{"formula": "ordered Ga₀.₇₅Al₀.₂₅", "sg": "Pmn2₁", "xc": "DFT-r2SCAN", "cell volume per atom [Å^3/atom]": 19}
{"formula": "cotunnite-type SnCl2", "sg": "Pnma", "observed": "band gap 3.9 eV (300 K, diffuse reflectance)", "xc": "DFT-HSE06", "computed E_gap [eV]": 3.9}
{"formula": "LiMnVCl₆", "sg": "Pnn2", "xc": "r2SCAN+U", "largest altermagnetic splitting between spin-up and spin-down bands [eV]": 0.23, "average altermagnetic spin splitting [eV]": 0.035, "E(lowest non-altermagnetic order) − E(lowest altermagnetic order) [meV per magnetic atom]": 0.6}
{"formula": "Cs₂HgMnF₆", "sg": "Fm-3m", "xc": "r2SCAN+U", "cell volume per atom [Å^3/atom]": 18}
{"formula": "lanthanum dialuminide", "sg": "P6/mmm", "observed": "LaAl2 (Fd-3m): density 4.74 g/cm³ (X-ray density)", "xc": "DFT-PBEsol", "density [g/cm³]": 4.55, "electronic density of states at the Fermi level N(EF) [per eV per atom]": 0.56}
{"formula": "zinc metaborate", "sg": "I-4", "xc": "G0W0@r2SCAN", "minimum direct gap from r²SCAN-based G₀W₀ [eV]": 8.60, "minimum direct gap minus fundamental gap from G0W0 on top of r2SCAN [eV]": 0.41}
{"formula": "Li₇N₂F", "sg": "Cmmm", "xc": "r2SCANh", "computed direct band gap [eV]": 3.58, "density [g/cm³]": 1.55}
{"formula": "Ni₅MnO₈", "sg": "C2/m", "xc": "r2SCAN+U", "computed direct band gap [eV]": 0.50}
{"formula": "zirconium monochloride", "sg": "R-3m", "xc": "r2SCAN+rVV10", "net magnetization [Bohr magnetons per atom]": 0.0}
{"formula": "CoPd2Be3", "sg": "P4/mmm", "xc": "DFT-r2SCAN", "elastic shear modulus [GPa]": 107, "Young's modulus of elasticity [GPa]": 272}
{"formula": "indium tantalate", "sg": "Pnc2", "xc": "r2SCANh", "computed E_gap [eV]": 5.0}
{"formula": "Co₂VO₄", "sg": "Cm", "xc": "r2SCAN+U", "ΔEf [eV atom⁻¹]": -1.8}
{"formula": "CeIrSi", "sg": "P2₁3", "xc": "DFT-PBE", "density [g/cm³]": 9.48, "decomposition energy ΔEd (compound minus competing phases) [meV/atom]": 59, "cohesive energy Ec [eV atom⁻¹]": 6.32, "electronic density of states at the Fermi level N(EF) [per eV per atom]": 1.85}
{"formula": "Cs₂AgF₆", "sg": "I4/mmm", "case": "element: Ag", "xc": "PBEsol+U+V", "average U value from linear response theory [eV]": 5.05, "linear-response inter-site V averaged over the ligands [eV]": 1.30, "d-orbital contribution to the valence band maximum from PBEsol+U+V [%]": 21}
{"formula": "VCoNi₂", "sg": "I4/mmm", "xc": "DFT-r2SCAN", "cell volume per atom [Å^3/atom]": 11}
{"formula": "CaRh₃B₂", "sg": "P6/mmm", "xc": "DFT-PBE", "ΔEf [eV atom⁻¹]": -0.6}